Simulation summary

MACE-MPA-0 (machine-learned potential) predicts that MgGeAl2In2O8 [No. 8] has a volume of 11.8 Å³/atom. r2SCAN meta-GGA predicts that PbZn2SnSe4 [Pmmm] has a volume of 23.8 Å³/atom. rVV10 predicts that C16H6F4N2O2 [No. 14] (at 6 GPa) has a volume of 8.4 Å³/atom. Experimentally, C16H6F4N2O2 (P21/c) at ambient pressure has a volume of 10.29 Å³/atom (100 K, diffraction). PET-OMAD-S (machine-learned potential) predicts that Mg2Zn2SSe3 [R3m] has a volume of 23.3 Å³/atom. HSE06 hybrid DFT gives Mg2Y3Sn [No. 164] a volume of 26.5 Å³/atom. MEAM (force field) gives Co3Pd5 [No. 123] (-3% biaxial strain in the (001) plane) a volume of 13.0 Å³/atom. AM05 gives ordered Cd0.8Hg0.2O [No. 87] a volume of 13.4 Å³/atom. EAM (force field) predicts that Co3Pd [P-6m2] has a volume of 12.2 Å³/atom. DFT (PBEsol) predicts that In3SbAs2 [No. 44] has a volume of 30.3 Å³/atom. OFR2 predicts that CoNiP [No. 129] (-3% biaxial strain in the (100) plane) has a volume of 10.3 Å³/atom. DFT (PBEsol) gives Mg3PbZn2S6 [No. 1] a volume of 21.9 Å³/atom. GFN1-xTB (tight binding) predicts that Cu8Ga [No. 139] has a volume of 14.5 Å³/atom.